{"compound": "Li2ZnGeO4 (lithium zinc germanate)", "space_group": "No. 7", "method": "HSE06", "calculated band gap [eV]": 5.12}
{"compound": "Ga18O19(AsO4)5(NO3)", "space_group": "P1", "method": "r²SCANh", "calculated band gap [eV]": 3.81}
{"compound": "Ca2GaAlO5", "space_group": "Ima2", "method": "HSE06", "calculated band gap [eV]": 4.56}
{"compound": "MgZn2Se2S", "space_group": "No. 36", "method": "HSE06", "calculated band gap [eV]": 3.18}
{"compound": "Sr5Bi3O", "space_group": "No. 140", "method": "HSE06", "calculated band gap [eV]": 0.13}
{"compound": "Li2MgGeO4", "space_group": "Pmn21", "method": "HSE06", "calculated band gap [eV]": 5.81, "experimental value": "band gap = 5.47 eV (orthorhombic Pmn2_1, powder, 300 K, diffuse reflectance spectroscopy)"}
{"compound": "TlSrCl3", "space_group": "No. 63", "method": "HSE06", "calculated band gap [eV]": 4.89}
{"compound": "Rb2SnAs2Se6", "space_group": "P-3", "method": "r²SCAN+rVV10", "calculated band gap [eV]": 0.84}
{"compound": "Hg2SiTe4", "space_group": "I-4", "method": "HSE06", "calculated band gap [eV]": 1.26}
{"compound": "Mg2ZnSe2S", "space_group": "No. 4", "method": "r²SCAN+rVV10", "calculated band gap [eV]": 3.11}
{"compound": "Ca7PbMg24O32", "space_group": "No. 69", "method": "r²SCAN0", "calculated band gap [eV]": 5.07}
{"compound": "Sr2TmInSe5", "space_group": "Cmc21", "method": "HSE06", "remark": "4f levels left out", "calculated band gap [eV]": 2.25}